Relaxed structures from a DFT study of Mg on W's site in WO3 (P21/c)

They can include metastable forms and reference structures, such as a clean host or a free molecule. Learned potentials proposed many of the starting structures, and made any amorphous part.

A periodic cell (MgO48W15, charge +2), relaxed in HSE06 with forces of up to 0.39 eV/Å left:
64
Lattice="0 -10.3897 0 10.5708 0 0.0118 5.0934 -5.1948 7.7434" pbc="T T T"
O 3.84 -6.783 0.015
O 6.664 -3.475 0.018
O 9.169 -1.57 0.033
O 9.642 -6.826 0.087
O 4.297 -1.52 0.062
O 1.08 -9.094 0.262
O 10.58 -9.696 0.485
O 7.801 -5.442 1.47
O 5.099 -5.035 1.572
W 6.631 -4.137 1.632
O 7.722 -10.582 1.729
O 10.485 -10.102 1.662
W 6.503 -8.943 1.696
W 1.196 -3.752 1.672
O 5.019 -10.188 1.846
O 2.467 -5.188 1.774
O 10.371 -4.909 1.875
O 2.732 -2.432 1.896
O 8.128 -7.983 2.005
O 10.694 -2.215 2.024
O 3.022 -7.972 2.09
O 5.503 -7.509 2.074
W 4.226 -11.838 2.244
W 8.962 -11.817 2.202
W 9.315 -6.558 2.242
W 3.807 -6.419 2.171
O 8.074 -2.931 2.328
O 10.758 -7.521 2.404
O 5.563 -2.555 2.4
Mg 12.054 -8.866 2.518
O 6.637 -4.55 3.739
O 6.599 -9.23 3.804
O 11.916 -3.889 3.8
O 3.877 -11.484 3.92
O 9.148 -11.355 3.872
O 3.848 -6.158 3.889
O 9.009 -6.212 3.92
O 11.921 -9.825 4.09
W 6.539 -4.187 5.423
W 6.468 -8.929 5.52
O 5.009 -7.896 5.55
W 11.751 -3.714 5.529
O 5.134 -13.217 5.6
O 10.316 -13.029 5.572
O 7.639 -12.944 5.555
O 10.378 -7.959 5.6
O 12.953 -7.746 5.57
O 7.716 -7.621 5.733
O 13.039 -12.841 5.788
W 11.847 -9.413 5.775
O 10.59 -5.272 5.824
O 5.354 -10.519 5.898
O 5.273 -5.393 5.927
O 7.89 -10.244 5.997
W 14.195 -6.522 6.034
O 13.159 -5.065 5.996
W 4.089 -11.793 6.096
W 8.906 -11.713 6.054
W 9.346 -6.582 6.061
O 10.534 -10.556 6.202
O 7.906 -5.059 6.179
O 13.298 -10.334 6.289
O 11.603 -14.052 7.706
O 6.315 -8.826 7.687
